[r²SCAN+D4] platinum ditelluride (space group P2_1/c): formation energy = -0.27 eV per atom [lab value: PtTe2 (P-3m1): formation enthalpy -81 kJ/mol (powder, 298.15 K, calorimetry)]
[PBEsol] elpasolite cesium sodium lanthanum bromide (space group Fm-3m): density = 3.99 g/cc [lab value: Cs2NaLaBr6 (elpasolite): density 3.93 g/cm³ (single crystal, Ce-doped)]
[r²SCAN+rVV10] In3SeS2 (space group Cm): hole effective mass in the heaviest direction = 2.00 mₑ, vertical energy spacing from the valence band edge to the next band below = 1.33 eV, smallest splitting between the lowest and next conduction bands near the conduction band minimum = 0.90 eV, minimum splitting between the top two valence bands near the VBM = 1.18 eV, abs(Ec↑ − Ec↓) = 0.00 eV, absolute VBM offset between spin channels = 0.00 eV
[r²SCAN+rVV10] KF2 (space group C2/m): volume = 15.6 Å3/atom
[HSE06] CuZnTlP4 (space group I-4m2): computed energy gap = 0.00 eV
[GW (G0W0 from r²SCAN)] KGa3 (space group I-4m2): computed energy gap = 0.62 eV
[r²SCAN+rVV10] PbZn2S3 (space group Pmn21): magnetization M = 0.00 μ_B/atom
[r2SCAN] Cs2MgSe2 (space group Ibam): frequency of the highest optical mode at q = 0 neglecting LO–TO splitting = 322 1/cm, wavenumber of the most intense Raman band = 83 1/cm, Raman efficiency of the most intense line above 50 cm⁻¹ = 78.3 10⁻⁹ per cm and steradian, total Raman efficiency S_tot for shifts above 50 cm⁻¹ without LO lines = 342.7 10⁻⁹ per cm and steradian, area fraction of the strongest peak in the Raman spectrum = 23 %
[r²SCAN+rVV10] CaHgO2 (space group R-3m): CBM effective mass = 0.65 mₑ
[r²SCAN+rVV10] Lu4ReTe2 (space group R-3m): density = 10.40 g/cc, decomposition energy (negative if stable) = 414 meV atom⁻¹, cohesive energy (E_coh) = 4.92 eV per atom, D(EF) = 0.43 per eV per atom
[r2SCAN] Tc2AlSi2 (space group I4/mmm): density = 7.02 g/cc, cohesive energy (E_coh) = 5.71 eV per atom, D(EF) = 0.686 per eV per atom
[HSE06] K2YInCl6 (space group Fm-3m): computed energy gap = 3.50 eV